First-principles data

Calculations on a (11-20) slab of ordered Ta$_{0.5}$Nb$_{0.5}$N (P-6m2) (film thickness 5.8 Å) with PET-OMat-S (machine-learned potential) yield a surface energy per unit area of 2.61 J m⁻².

Calculations on N substituting for S in Cd3S2Se (P-3m1) (1 in 8) with r²SCAN yield an average DOS within approximately ±0.4 eV of the Fermi level of 0.355 states/eV per atom.

Calculations on a neutral H interstitial in ordered Ga$_{0.5}$Al$_{0.5}$N (P3m1) (36-atom supercell) with WC yield a net spin magnetisation per cell of 0.926 Bohr magnetons and a largest single-site spin moment (m$_{max}$) of 0.213 Bohr magnetons.

Calculations on a (010) slab of Pd$_{4}$Ni$_{2}$Si$_{3}$ (Amm2) (film thickness 21.2 Å) with PBEsol yield an avg. NN distance r$_{NN}$ of 2.349 Å, a film thickness (nucleus to nucleus) of 19.98 Å and a shortest interatomic distance d$_{min}$ of 2.271 Å.

Calculations on a 2D slab of niobium(V) oxide (P2$_{1}$/m) (2 layers thick) with optB88-vdW yield a computed E$_{gap}$ of 2.58 eV. Measurements on bulk Nb2O5 (amorphous) find a band gap of 3.4 eV.

Calculations on a (001) slab of RuNiGe$_{2}$ (P2$_{1}$/m) (film thickness 18.9 Å) with PBEsol yield a surface energy per unit area of 1.78 J m⁻².

Calculations on a (001) slab of ordered Zr$_{0.5}$Ti$_{0.5}$O$_{2}$ (C2/m) (film thickness 12.9 Å) with PBEsol yield an electron affinity χ of 5.25 eV.

With r2SCAN+D3(BJ), we obtain for the (010) surface of monoclinic CuF2 (P21/c) (4.6 Å film) (remark: doubtful: it includes the strain energy of another functional's geometry) a surface energy per unit area of 0.76 J m⁻².

With PBE, we obtain for the (11-20) surface of Hg2ZnS2Se (P3m1) (8.3 Å film) a computed E$_{g}$ (direct) of 0.996 eV.

Calculations on a (100) slab of ordered Hf$_{0.5}$Ti$_{0.5}$O$_{2}$ (C2) (film thickness 4.8 Å) with PBEsol yield an electron affinity χ of 4.10 eV.

With HSE06@PBE, we obtain for the (110) surface of stishovite (SiO2) (P42/mnm) (9.0 Å film) a computed E$_{gap}$ of 5.49 eV. Measurements on bulk SiO2 (P42/mnm) find an optical gap of 8.75 eV (single crystal, 290 K, optical absorption threshold).

Calculations on a (11-20) slab of O3-potassium chromium disulfide (film thickness 3.6 Å) with PBEsol yield a work function φ of 3.28 eV.

With r²SCAN, we obtain for a neutral Zr monovacancy in Zr$_{4}$Co$_{7}$Si$_{6}$ (Im-3m) (34-atom supercell) an average DOS within approximately ±0.4 eV of the Fermi level of 0.441 states/eV per atom.

With LDA, we obtain for ordered In$_{0.5}$Ga$_{0.375}$Al$_{0.125}$N (Pm) a volume of 13.0 Å³ per atom.

With HSE03, we obtain for molybdenum(VI) oxide (P6/mmm) a computed E$_{gap}$ of 0.62 eV. Experiment gives MoO3 (orthorhombic alpha-MoO3, Pnma) a band gap of 3.2 eV.

Calculations on a neutral Sn monovacancy (6-fold site) in Sn$_{2}$SO$_{3}$ (R-3m) (24-atom supercell) with SCAN yield a net spin magnetisation per cell of 4 Bohr magnetons and a largest single-site spin moment (m$_{max}$) of 0.638 Bohr magnetons.

Calculations on Ga$_{2}$AlP$_{2}$As (P3m1) with r²SCAN yield a unit-cell edge length a of 3.910 Å, a unit cell dimension c of 9.582 Å, a D$_{calc}$ of 3.970 g cm⁻³, an avg. NN distance r$_{NN}$ of 2.377 Å and a shortest interatomic distance d$_{min}$ of 2.357 Å.

With PET-OMat-S (machine-learned potential), we obtain for a (100) slab of WGeSi (Cmcm) (film thickness 6.9 Å) a surface energy per unit area of 1.74 J m⁻².

Calculations on the (110) surface of HfSiO4 (I41/amd) (7.0 Å film) with PET-OMat-S+D3(BJ) (machine-learned potential) yield a surface energy per unit area of 1.57 J m⁻².

Calculations on a (11-20) slab of Ga$_{2}$NAs (P3m1) (film thickness 9.0 Å) with PBEsol yield a computed E$_{gap}$ of 0.24 eV.

With PBEsol, we obtain for a (11-20) slab of InGaAlSb$_{3}$ (P3m1) (film thickness 6.6 Å) an electron affinity χ of 4.72 eV.

Calculations on ordered In$_{0.5}$Al$_{0.25}$Ga$_{0.25}$Se$_{0.5}$Te$_{0.5}$ (Pm) with HSE06 yield a computed E$_{gap}$ of 0.94 eV.

With PBEsol, we obtain for ordered Zr$_{0.25}$Hf$_{0.25}$Ti$_{0.5}$N (C2/m) a D$_{calc}$ of 8.352 g cm⁻³, an avg. NN distance r$_{NN}$ of 2.161 Å, a unit-cell edge length a of 10.21 Å, a cell length b of 3.102 Å, a unit cell dimension c of 5.378 Å and a β (conventional cell) of 100.1 degrees.

Calculations on the (111) surface of fluorite-type CoSi2 (Fm-3m) (18.6 Å film) with vdW-DF (remark: doubtful: it includes the strain energy of another functional's geometry) yield a surface energy per unit area of 1.34 J m⁻².